Within r²SCAN, Mg5N2S2 [P-3m1] is found to have a theoretical Eg (direct) of 1.43 eV.
IrSbS [Pca21] was studied in HSE, where its theoretical Eg (direct) equals 2.35 eV.
Within HSE, FeCrF6 [P21/c] is found to have a theoretical Eg (direct) of 4.17 eV and a ρ of 3.54 g/cm3.
HgZnGeS4 [Pc] was studied in HSE, where its theoretical Eg (direct) equals 2.74 eV, its theoretical electronic band gap Eg with SOC included equals 2.73 eV, its ρ equals 4.72 g/cm3 and its energy relative to the most stable decomposition products equals 18 meV/atom.
Within r2SCANh, NaCaP [F-43m] is found to have a theoretical Eg (direct) of 2.85 eV, a ρ of 2.02 g/cm3 and an energy relative to the most stable decomposition products of -47 meV/atom.
Within r2SCAN+rVV10, silicon diphosphide [C2] is found to have a theoretical Eg (direct) of 0.24 eV. Experimentally, SiP2 (orthorhombic layered, Pnma) has a smallest direct gap of 2.26 eV (polarisation-resolved reflectance contrast).
CsPbCl3 [P4/mbm] was studied in HSE, where its theoretical Eg (direct) equals 2.94 eV.
Within HSE, CaCuN [P42/mmc] is found to have a theoretical Eg (direct) of 1.43 eV.
Within HSE, CoMnF4 [Cmmm] is found to have a theoretical Eg (direct) of 4.79 eV and a ρ of 4.19 g/cm3.
Within r2SCAN+U, Fr3NiO2(O2)2 [P-1] is found to have a theoretical Eg (direct) of 0.70 eV.
Within HSE, CsBiInF7 [Amm2] is found to have a theoretical Eg (direct) of 5.77 eV, a ρ of 5.46 g/cm3 and an energy relative to the most stable decomposition products of 15 meV/atom.
CsAs3F10 [Pm] was studied in r²SCAN, where its theoretical Eg (direct) equals 5.47 eV.
BeAlBS4 [Pnma] was studied in r2SCANh, where its theoretical Eg (direct) equals 3.56 eV and its ρ equals 2.53 g/cm3.
Within HSE, KCuMoS4 [P4/nbm] is found to have a theoretical Eg (direct) of 2.06 eV.
Na2FeF6 [P42/mnm] was studied in r2SCAN+U, where its theoretical Eg (direct) equals 0.70 eV.
HgCo2O4 [Fd-3m] (non-spin-polarized) was studied in r²SCAN, where its theoretical Eg (direct) equals 1.37 eV.